1. Ag₆CSe (space group P6̄m2): AM05 volume 17 Å³ per atom
2. W6Mo (space group Fmmm), +0.75% uniaxial strain along [010]: PBEsol calculated band gap 0.0 eV
3. Si2CGe (space group R3m): PBE+D3 volume 16 Å³ per atom
4. ordered In₀.₂₅Al₀.₇₅As (space group R3m), (0001) plane strained biaxially by +1.6%: GFN1-xTB (tight binding) volume 23 Å³ per atom
5. TiSe2, sheet: r²SCAN (remark: doubtful) work function 5.4 eV
6. MgSnSSe (space group R3m): PET-OMat-S (machine-learned potential) volume 23 Å³ per atom
7. Ge2SSe (space group Pmc21): rev-vdW-DF2 energy relative to the Pmn21 order 0.128 meV/atom
8. ZnCoO₃ (space group R3̄): PBEsol largest spin moment on one atom 0.656 μB
9. WAlGaO₆ (space group P4̄2₁m): SCAN calculated band gap 1.7 eV
10. TaLuO₄ (space group P2₁): MACE-MPA-0 (machine-learned potential) volume 12 Å³ per atom [measured: TaLuO4 (P2/c): volume 11.92 Å³/atom (diffraction)]
11. GaCrO₃ (space group R32), (0001) plane strained biaxially by +0.75%: PBEsol (remark: doubtful) mean electron mass 2.76 electron masses
12. SrHfS3 (space group P3m1): LDA energy of formation -1.8 eV per atom
13. SnCdHg₄Sr₂ (space group R3̄m): PET-OMAD-S (machine-learned potential) energy of formation -0.5 eV per atom
14. zinc-blende Si₀.₅Ge₀.₅, (001) plane strained biaxially by -0.75%: GFN1-xTB (tight binding) lowest optical phonon at the zone centre (negative if imaginary) 336.7 cm⁻¹
15. wurtzite BeO (space group P6₃mc), (101̄0) plane strained biaxially by +0.8%: PBEsol volume 7 Å³ per atom [measured: unstrained BeO (P63mc): volume 6.90 Å³/atom (diffraction)]
16. AlSiGeTaO₈ (space group I4̄m2), (001) plane strained biaxially by -0.5%: r²SCAN lattice constant a 6.225 Å, lattice constant c 6.192 Å, density 6.044 g/cm³, mean distance to the nearest neighbour 1.724 Å, shortest distance from Ge to its first shell of neighbours 1.756 Å, longest distance from Ge to its first shell of neighbours 1.756 Å
17. B-Ta₂O₅ (space group C2/c): r²SCAN energy of formation -3.1 eV per atom [measured: Ta2O5 (phase not stated): formation enthalpy -488.8 kcal/mol (298 K, combustion calorimetry)]
18. SnGeSi2O8 (space group Immm), +4.5% shear strain between [001] and [100]: PBEsol mean distance to the nearest neighbour 1.815 Å, shortest distance from Si to its first shell of neighbours 1.785 Å, longest distance from Si to its first shell of neighbours 1.911 Å
19. Tl₂MgAs₂ (space group R3̄m), with the lattice vectors of MgAl₂As₂: PBEsol density of states within about 0.2 eV of the Fermi level 0.209 states/eV per atom
20. ordered Sc₀.₈Ga₀.₂N (space group C2/m): LDA calculated smallest direct gap 1.186 eV
21. zircon-type HfSiO₄, ε_[100] = +2.4%, uniaxial: optB88-vdW (remark: doubtful) mean electron mass 3.44 electron masses
22. ordered Ge₀.₁Si₀.₉ (space group R3m): GFN1-xTB (tight binding) hole mass (harmonic mean over directions) 0.291 m_e
23. ZnSiBi₂ (space group P4/mmm): r²SCAN density of states within about 0.2 eV of the Fermi level 0.462 states/eV per atom
24. Ni₃Fe₂ (space group R3̄m), (0001) plane strained biaxially by -0.75%: PBEsol lattice constant a 2.448 Å, lattice constant c 30.60 Å, density 9.023 g/cm³, mean distance to the nearest neighbour 2.448 Å, shortest distance from Ni to its first shell of neighbours 2.448 Å, longest distance from Ni to its first shell of neighbours 2.469 Å